Compound; Symmetry; System; Functional; Remark; Result; lab value
Ru₄GeSi₃; R3; P = 2 GPa; HISS; -; computed smallest direct gap 1.058 eV; -
GeO2; Pnma; -; MS-B86bl; -; atomic volume 10 Å³ per atom; GeO2 (P42/mnm): volume 9.26 Å³/atom (diffraction)
CaAu₂; Imma; -; MACE-MPA-0 (machine-learned potential); -; atomic volume 23 Å³ per atom; volume 21.88 Å³/atom (diffraction)
KLaSTe; R3m; -; PBEsol; -; E_form -1.7 eV atom⁻¹; -
V₆CN₅; P3̄m1; -; r²SCAN+SOC; -; atomic volume 9 Å³ per atom; -
TaMoN2; Cmc21; -; WC; doubtful: it includes the strain energy of another functional's geometry; E_form -1.2 eV atom⁻¹; -
AlGa2PSb2; I-4m2; -; HSE06; doubtful: it includes the strain energy of another functional's geometry; E_form -0.3 eV atom⁻¹; -
ScWN₃; R3c; -; PBEsol; doubtful: the cell is unstable against strain in DFT; "second-order elastic constant C11 386.1 GPa; second-order elastic constant C12 202.4 GPa; second-order elastic constant C13 128.1 GPa; second-order elastic constant C33 266.0 GPa; second-order elastic constant C44 16.65 GPa"; -